Simulation summary

## LaCrH₆ in R3̄m, no. 166
PBEsol results
remark: not the ground state
harmonic mean of the directional hole effective masses: 0.264 mₑ
VRH shear modulus G: 37.18 GPa
E_VRH: 92.16 GPa
elastic stiffness c11: 146.8 GPa
elastic stiffness c12: 38.15 GPa
elastic stiffness c13: 38.12 GPa

## InGa₃Al₄Se₈ in P3m1, no. 156
BEEF-vdW results
harmonic mean of the directional hole effective masses: 0.896 mₑ

## 2H-WSe₂, shear strain of +3.38% between the [112̄0] and [11̄00] directions
TASK results
harmonic mean of the directional hole effective masses: 0.787 mₑ
experimental value: WSe2 (1H monolayer, P63/mmc): hole mass = 0.4 m_e (monolayer, doped, scanning SET compressibility)

## C₅FeO₅ in C2/c, no. 15, pressurized to 1 GPa
LDA+U results
remark: doubtful
harmonic mean of the directional hole effective masses: 5.188 mₑ

## BaSrLaTaO₆ in Cm, no. 8, under uniaxial strain of +3% in the [001] direction
PBEsol results
remark: doubtful
harmonic mean of the directional hole effective masses: 2.818 mₑ

## C8H14O4 in P1, at 2 GPa
HSE06+D3(BJ) results
remark: doubtful
harmonic mean of the directional hole effective masses: 2.634 mₑ

## Li₂C₂N₂TeSe in P3m1, no. 156
PBEsol results
harmonic mean of the directional hole effective masses: 1.056 mₑ

## NaIn3As2Se2 in P-4m2
SG4 results
remark: doubtful: the gap is so narrow that the bands may be inverted
harmonic mean of the directional hole effective masses: 0.131 mₑ

## Zn₇S₃Se₄ in Imm2, no. 44, +0.5% equibiaxial strain in (001)
PBEsol results
harmonic mean of the directional hole effective masses: 0.303 mₑ
E_strained − E_unstrained: 0.184 meV atom⁻¹
average in-plane stress (tensile positive): 0.419 GPa

## CaPb2Hf3O9 in Cmmm, at 1.5 GPa
r2SCAN results
remark: doubtful
harmonic mean of the directional hole effective masses: 1.655 mₑ

## Hf2SiGeO8 in Cmmm
PBEsol results
harmonic mean of the directional hole effective masses: 1.675 mₑ
VRH shear modulus G: 126.0 GPa
E_VRH: 322.4 GPa
ν_VRH: 0.279
longitudinal sound velocity v_l (polycrystalline): 7.297 km/s

## C₂ClNO in P1̄, no. 2, pressurized to 0.5 GPa
rev-vdW-DF2 results
remark: doubtful
harmonic mean of the directional hole effective masses: 4.001 mₑ